Computed values

FrRb2TaO4 [I-42m], -1% biaxial strain in the (001) plane; DD-PBE0; theoretical lowest direct band-gap energy E_dir: 6.604 eV
NaCl-type barium monoxide, at p = 2 GPa; DFT (PBEsol) (remark: without LO-TO splitting); highest optical phonon frequency at Γ: 94 cm^-1 [expt.: BaO (Fm-3m) at ambient pressure: highest zone-centre phonon 146 cm⁻¹ (infrared TO mode)]
B3GaAlSb5 [R3m]; PET-OMAD-S (machine-learned potential); frequency of the lowest Γ-point optical mode (negative values denote imaginary frequencies): 34.31 cm^-1
InAl4N2P3 [No. 160], +1% (10-10) biaxial strain; DFT (r2SCAN); unit-cell edge length a: 3.638 Å; lattice constant c: 45.31 Å; mass density: 3.268 g/cm3; average nearest-neighbor distance: 2.111 Å; shortest bond length from N to its first coordination sphere: 1.881 Å; d_max from N to its first coordination shell: 1.894 Å